Calculated properties

Crystal  Space group  System  Method  Remark  Mean atomic volume [Å3/atom]  expt.
ZrSi4C5  I-4  -  HSEsol  -  11.2  -
ordered Si₀.₃Ge₀.₇  R3m  (0001) biaxial strain, ε = -1%  Tersoff (force field)  -  21.5  -
delafossite CuAlO2  R-3m  +2% biaxial strain in the (10-10) plane  PET-OMat-S+D3(BJ) (machine-learned potential)  -  10.2  unstrained CuAlO2 (R-3m): volume = 10.04 Å³/atom (diffraction)
Cd₆Se₂TeS₃  P1  -  GAM  -  30.2  -
ordered Ba₀.₅Sr₀.₅SO₃  R-3  -  HISS  -  16.9  -
YScInN₃  P3m1  (10-10) biaxial strain, ε = -1.5%  SG4  -  12.4  -
YCrF₆  R-3  -  DFT-PBEsol  -  16.7  -
CdSnZn₂Te₄  I-4  -1.5% [001] uniaxial strain  r2SCANh  -  33.8  -
YFI2  P63/mmc  -3% biaxial strain in the (11-20) plane  r2SCAN+D3(BJ)-ATM  -  27.1  -
ZrPtZn  P-62m  -  hybrid DFT (HSE06)  -  17.4  -
Zr₂CoAl₈  P4/mmm  -  EAM (force field)  doubtful: it relaxed to a cell whose proportions differ from the given one's by over 8%  18.1  -
MnZn₃Te₄  P-42m  (110) biaxial strain, ε = +0.8%  DFT (r2SCAN)  -  29.6  -
CSi5  P2/m  -  PET-OMAD-S (machine-learned potential)  -  16.3  -
ZrTaWMo  Pm  -  PET-OMat-S (machine-learned potential)  -  17.8  -
MgAuSb  F-43m  -  PET-OMAD-S (machine-learned potential)  -  22.4  -
BaMg2Cu2  I4/mmm  +1.5% uniaxial strain along [001]  DFT (r2SCAN)  -  23.7  -
BN  Fmm2  -  GFN1-xTB (tight binding)  -  9.3  BN (F-43m): volume = 5.91 Å³/atom (diffraction)
ordered Ba₀.₅Ca₀.₅Ga₂O₄  Imm2  under 20 GPa  PET-OMAD-S (machine-learned potential)  -  11.8  Ba0.5Ca0.5Ga2O4 (Imm2) at ambient pressure: volume = 14.01 Å³/atom (293 K, diffraction)
Hg7Se3Te4  R3m  -  DFT-PBEsol  -  32.0  -
ZrS₂  R-3m  -  rVV10  -  23.6  -
ordered Ba₀.₅Sr₀.₅InN  Imma  -  DFT-PBEsol  -  21.7  -
Al₄CO₄  Cmc2₁  -  MACE-MPA-0+D3(BJ) (machine-learned potential)  -  12.3  volume = 12.46 Å³/atom (diffraction)
HfTi2N  Cmmm  -  r2SCAN-L  -  14.8  -
LaNi₂PC  Cmcm  -  PET-MAD-S 1.6 (machine-learned potential)  -  14.1  -